Ca5Zr3F22 (P21212) by r2SCAN+rVV10 → mean atomic volume 12.0 Å^3/atom [measured: volume = 12.21 Å³/atom (296 K, diffraction)]
CaSnF6 (Fm-3m) by r2SCAN+rVV10 → mean atomic volume 18.5 Å^3/atom
Pb16Ti15WO48 (Fm-3m) by r2SCANh → mean atomic volume 12.1 Å^3/atom
HgZnSn2As4 (I-4) by r2SCAN+rVV10 → mean atomic volume 26.5 Å^3/atom
YZrFe4 (F-43m) by DFT (r2SCAN) → mean atomic volume 15.8 Å^3/atom
GeNbSe (P4/nmm) by DFT (r2SCAN) → mean atomic volume 19.9 Å^3/atom
Li2Mn3O7 (P-1) by DFT (r2SCAN) → mean atomic volume 9.8 Å^3/atom
Sc5Te2 (C2/c) by DFT (r2SCAN) → mean atomic volume 25.1 Å^3/atom
Ba2AlGe2 (Immm) by DFT (r2SCAN) → mean atomic volume 30.1 Å^3/atom
Ti3Si (P42/n), no spin by DFT (r2SCAN) → mean atomic volume 16.2 Å^3/atom
Sc4Ti3O12 (R-3) by DFT (r2SCAN) → mean atomic volume 10.7 Å^3/atom
perovskite SrBiO3 by DFT (r2SCAN) → mean atomic volume 15.5 Å^3/atom [measured: volume = 15.38 Å³/atom (diffraction)]
BaSnF6 (barium hexafluorostannate) (R-3) by r2SCAN+rVV10 → mean atomic volume 14.2 Å^3/atom
SnGe2As3 (P-3m1) by optB86b-vdW → mean atomic volume 21.1 Å^3/atom
RuRh (P-6m2) by DFT (r2SCAN) → mean atomic volume 13.6 Å^3/atom
L12 YIn3 by r2SCAN+rVV10 → mean atomic volume 24.1 Å^3/atom [measured: volume = 24.33 Å³/atom (diffraction)]